Computed values

At the r2SCAN+rVV10 level, Cs2Li2HfTe4 in C222 shows an atomic volume of 37.1 Å³/atom.
According to r2SCAN linear response, mean field, cubic Ir2CoS4 in Fd-3m, #227 has a molecular-field Néel point from a linear-response calculation of 239 K.
At the r2SCAN+D4 level, monoclinic PNH3Br3 in C2/m, #12 shows an atomic volume of 20.3 Å³/atom.
At the DFT-r2SCAN level, tetragonal Fe4BaRbP4 in P4/mmm, #123 shows a highest magnetic moment on any atom of 2.53 μB, a magnetization of 0.00 T, a magnitude of the spin polarisation P at the Fermi energy of 0.0 % and a FM stabilisation energy against the most favourable competing order of -172 meV per magnetic atom.
At the DFT-HSE06 level, hexagonal Sr2BaS3 in P63/mmc, #194 shows a calculated direct band gap of 3.67 eV.
At the DFT-HSE06 level, Sr2LuTa3O11 in R-3c shows an atomic volume of 12.6 Å³/atom.
According to r2SCAN+U, cubic perovskite NiTlF3 in Pm-3m, #221 has a mass per unit volume of 7.78 g/cm3 and an E_hull (compound itself excluded from the hull) of -8 meV per atom.
At the DFT-r2SCAN level, orthorhombic BeWB in Pnma, #62 shows an atomic volume of 9.5 Å³/atom.
According to derived from r2SCAN and from AFQMC on cohesion (with the RPA's size correction), wurtzite BeO in P63mc, #186 has a cohesive energy density (CED) by auxiliary-field QMC of 0.904 eV/Å³.
At the r2SCAN+rVV10 level, MnCl2·2H2O in C2/m shows a highest magnetic moment on any atom of 4.16 μB, a magnetization of 0.00 T and a FM stabilisation energy against the most favourable competing order of -7 meV per magnetic atom.
At the DFT-r2SCAN level, Ca3Mn2N2F4 in Immm (transition: Néel) shows an energy of the spin-disordered state relative to the magnetically ordered state of 203 meV per spin, a local magnetic moment size in the magnetically disordered state relative to the ordered state of 102 % and a pressure change ΔP induced by magnetic disorder of 1.0 GPa.
According to DFT-r2SCAN, tetragonal Sr2GeP4 in P-4c2, #116 has an atomic volume of 26.0 Å³/atom.
At the r2SCAN+rVV10 level, SrFe2As2 in I4/mmm shows a heat of formation of -0.65 eV atom⁻¹.
Experiment gives Cs2AgAuCl6 (Fm-3m) a volume of 28.53 Å³/atom (diffraction). At the r2SCAN+rVV10 level, Cs2AgAuCl6 in I4cm shows an atomic volume of 29.3 Å³/atom.
At the DFT-r2SCAN level, tetragonal Be4BP in I41/amd, #141 shows a mass per unit volume of 2.24 g/cm3, an E_hull (compound itself excluded from the hull) of 38 meV per atom, a cohesion energy of 4.27 eV atom⁻¹ and an electronic density of states at the Fermi level N(EF) of 0.01 per eV per atom.
At the r2SCAN+rVV10 level, monoclinic Ti4Rb2O9 in C2/m, #12 shows a heat of formation of -3.16 eV atom⁻¹.